First-principles data

1. hexagonal close-packed Sr: LDA V/N 48.7 A^3/atom [expt.: Sr (Fm-3m): volume 56.32 Å³/atom (diffraction)]
2. Co2 Ge1 Ni1 Si1 (P-6m2): GGA-PBEsol V/N 11.9 A^3/atom
3. B1 Mg3 N3 (P4/mmm), -1.5% biaxial strain in the (001) plane: LDA V/N 10.3 A^3/atom [expt.: unstrained B1 Mg3 N3 (P63/mmc): volume 12.46 Å³/atom (diffraction)]
4. ScRhAu2 (P4/mmm), +3% uniaxial strain along [110]: AM05 V/N 16.3 A^3/atom
5. C4 Si3 Ti1 (P3m1), +2.4% uniaxial strain along [1-100]: r²SCAN V/N 11.2 A^3/atom
6. H2 Pb1 Rb1 (C2): r2SCAN+SOC V/N 30.0 A^3/atom
7. Ag1 Au2 In1 Sb1 (P3m1): PET-OMat-S (machine-learned potential) V/N 23.2 A^3/atom
8. O5 Pb1 Ti2 (Pmmn), at 3 GPa: GFN1-xTB (tight binding) V/N 10.4 A^3/atom